Computed values

* iron(II) titanate (space group No. 2), temperature: 300, grain: 50: Boltzmann equation in PET-OMat, on a structure that the potential relaxed and DFT didn't (remark: without scattering by spins) lattice thermal conductivity along b at 300 K by the Boltzmann equation in a learned potential 5.36 W/(m K), lattice thermal conductivity along c at 300 K by the Boltzmann equation in a learned potential 5.46 W/(m K), mean lattice thermal conductivity in grains of 50 nm at 300 K by the Boltzmann equation in a learned potential 3.92 W/(m K) [lab value: FeTiO3 (R-3): thermal conductivity 2.51 W/(m K) (polycrystal, 308 K, steady state on machined disks)]
* MgMnTe2 (space group No. 115), temperature: 300: Boltzmann equation in PET-OMat, on a structure that the potential relaxed and DFT didn't (remark: without scattering by spins) lattice thermal conductivity along b at 300 K by the Boltzmann equation in a learned potential 10.56 W/(m K), lattice thermal conductivity along c at 300 K by the Boltzmann equation in a learned potential 10.35 W/(m K)
* Mg2GaCr3S8 (space group R-3m), temperature: 300: Boltzmann equation in PET-OMat, on a structure that the potential relaxed and DFT didn't (remark: without scattering by spins) lattice thermal conductivity along b at 300 K by the Boltzmann equation in a learned potential 7.79 W/(m K), lattice thermal conductivity along c at 300 K by the Boltzmann equation in a learned potential 8.38 W/(m K)
* NaGd2Se3 (space group No. 12), temperature: 300: Boltzmann equation in PET-OMat, on a structure that the potential relaxed and DFT didn't (remark: without scattering by electrons or spins; metallic, and in good metals electrons carry most of the heat; the lattice part leaves out scattering by electrons, so may be too high) lattice thermal conductivity along b at 300 K by the Boltzmann equation in a learned potential 4.82 W/(m K), lattice thermal conductivity along c at 300 K by the Boltzmann equation in a learned potential 4.71 W/(m K)
* α-copper metavanadate, temperature: 300: Boltzmann equation in PET-OMat, on a structure that the potential relaxed and DFT didn't (remark: without scattering by spins) lattice thermal conductivity along b at 300 K by the Boltzmann equation in a learned potential 3.76 W/(m K), lattice thermal conductivity along c at 300 K by the Boltzmann equation in a learned potential 3.48 W/(m K)
* Y5GaTe5 (space group C2/m), temperature: 300: Boltzmann equation in PET-MAD, on a structure that the potential relaxed and DFT didn't (remark: without scattering by electrons; metallic, and in good metals electrons carry most of the heat; the lattice part leaves out scattering by electrons, so may be too high) lattice thermal conductivity along b at 300 K by the Boltzmann equation in a learned potential 5.23 W/(m K), lattice thermal conductivity along c at 300 K by the Boltzmann equation in a learned potential 2.86 W/(m K)
* Ti2VO5 (space group No. 15), temperature: 300: Boltzmann equation in PET-OMat, on a structure that the potential relaxed and DFT didn't (remark: without scattering by spins) lattice thermal conductivity along b at 300 K by the Boltzmann equation in a learned potential 6.43 W/(m K), lattice thermal conductivity along c at 300 K by the Boltzmann equation in a learned potential 7.25 W/(m K)
* SrNi4O8 (space group R-3m), temperature: 300: Boltzmann equation in PET-OMat, on a structure that the potential relaxed and DFT didn't (remark: without scattering by spins) lattice thermal conductivity along b at 300 K by the Boltzmann equation in a learned potential 7.30 W/(m K), lattice thermal conductivity along c at 300 K by the Boltzmann equation in a learned potential 3.82 W/(m K)
* Sn2Te3 (space group No. 166), temperature: 300: Boltzmann equation in PET-OMAD, on a structure that the potential relaxed and DFT didn't (remark: without scattering by electrons; metallic, and in good metals electrons carry most of the heat; the lattice part leaves out scattering by electrons, so may be too high) lattice thermal conductivity along b at 300 K by the Boltzmann equation in a learned potential 1.92 W/(m K), lattice thermal conductivity along c at 300 K by the Boltzmann equation in a learned potential 1.79 W/(m K)
* Fe4(PO4)3 (space group Cc), temperature: 300: Boltzmann equation in PET-OMat, on a structure that the potential relaxed and DFT didn't (remark: without scattering by spins) lattice thermal conductivity along b at 300 K by the Boltzmann equation in a learned potential 1.59 W/(m K), lattice thermal conductivity along c at 300 K by the Boltzmann equation in a learned potential 2.14 W/(m K)
* Y2NS (space group No. 166), temperature: 300: Boltzmann equation in PET-MAD, on a structure that the potential relaxed and DFT didn't (remark: without scattering by electrons; metallic, and in good metals electrons carry most of the heat; the lattice part leaves out scattering by electrons, so may be too high) lattice thermal conductivity along b at 300 K by the Boltzmann equation in a learned potential 13.85 W/(m K), lattice thermal conductivity along c at 300 K by the Boltzmann equation in a learned potential 12.09 W/(m K)